Computed values

crystal & space group & functional & V/N [A^3/atom] & experiment \\
\hline
GaSi3Sn4Bi4 & Cm & r2SCAN & 27 & - \\
YTiIr2Al & I-4m2 & r2SCAN & 18 & - \\
Y$_{3}$CuO & Cmcm, orthorhombic & PBEsol & 20 & - \\
ordered CdTe$_{0.5}$Se$_{0.5}$ & P$\bar{4}$m2, tetragonal & PBEsol & 31 & - \\
Pb4SSeTe2 & Cm & PET-OMAD-S (machine-learned potential) & 30 & - \\
Zn3CdHg4Te8 & Cm & Stillinger-Weber (force field) & 32 & - \\
CaCuAu$_{3}$Al$_{8}$ & C2/m, monoclinic & r2SCAN & 17 & - \\
ordered Hg$_{0.25}$Zn$_{0.75}$S & Amm2, orthorhombic & vdW-DF3-opt1 & 21 & - \\
WRh & Pmma, orthorhombic & PET-MAD-S 1.6 (machine-learned potential) & 15 & - \\
Y3CoTe & P21/m & PET-OMat-S (machine-learned potential) & 26 & - \\
Pd$_{2}$AgZn$_{6}$ & P$\bar{6}$2m, hexagonal & SevenNet-0 (machine-learned potential) & 15 & - \\
W$_{3}$Te$_{4}$ & R$\bar{3}$, rhombohedral & r2SCAN & 27 & - \\
ordered Zr$_{2}$Ge$_{0.5}$Si$_{0.5}$ & P4/mcc, tetragonal & PBEsol & 19 & - \\
CsK$_{4}$CuBi$_{2}$ & R$\bar{3}$m, rhombohedral & PBEsol+D3(BJ) & 35 & - \\
Cs$_{2}$SnPbSe$_{6}$ & P1, triclinic & PET-OMAD-S (machine-learned potential) & 35 & - \\
Hf$_{6}$Re$_{2}$WPt$_{3}$ & Cmmm, orthorhombic & HSEsol & 17 & - \\
Hf$_{6}$CuTe$_{2}$ & P$\bar{6}$2m, hexagonal & PBEsol & 20 & - \\
MnTe & F$\bar{4}$3m, cubic & PBEsol & 30 & MnTe (P63/mmc): volume = 25.25 Å³/atom (diffraction) \\
CdZn$_{5}$Se$_{4}$Te$_{2}$ & P31m, trigonal & Stillinger-Weber (force field) & 26 & - \\
Zn2ZrSn3O10 & Cm & SevenNet-0 (machine-learned potential) & 14 & - \\
ordered Na$_{0.25}$Li$_{0.75}$S & C222, orthorhombic & optB88-vdW & 23 & - \\
Cd$_{3}$O$_{2}$S & Cc, monoclinic & PBEsol & 18 & - \\
Ru3Ni2Cu & C2 & PBEsol & 12 & - \\
FePtNi$_{2}$ & I$\bar{4}$m2, tetragonal & r²SCAN+rVV10 & 12 & - \\